| compound | symmetry | system | theory | remark | result |
|---|---|---|---|---|---|
| CsNaLi₆Si₈O₂₀ | Pm | - | r2SCAN+rVV10 | - | volume 13 Å^3/atom |
| BeAlF5 | Pnma | - | DFT-r2SCAN | - | bulk elastic modulus 61 GPa |
| Li₃Ti₃V₅Co₈Si₈(0001) surface | R3m | no spin | DFT-r2SCAN | may be polar | surface formation energy 1.9 J/m² |
| Ba₂SiSe₂S₂ | P2₁/m | - | an estimate of Ce³⁺'s light (PBEsol ΔSCF and a learned potential's force constants) | - | estimated Ce³⁺ Stokes shift 0.29 eV; estimated PL linewidth of each Ce(III) doublet component at room temperature 209 meV |
| KBa₂SbS₅ | I4/mcm | - | r2SCAN+rVV10 | - | volume 29 Å^3/atom |
| Zn₁₆(O₂)₂(OH)₁₅F₁₃(11̄0) surface | P1 | - | DFT-r2SCAN | - | surface formation energy 0.5 J/m² |
| GeNb₂Te₄ | P2₁/c | - | r2SCAN+rVV10 | - | bulk elastic modulus 39 GPa |
| Al2MoO6 | P42/mnm | - | DFT-r2SCAN | - | bulk elastic modulus 234 GPa |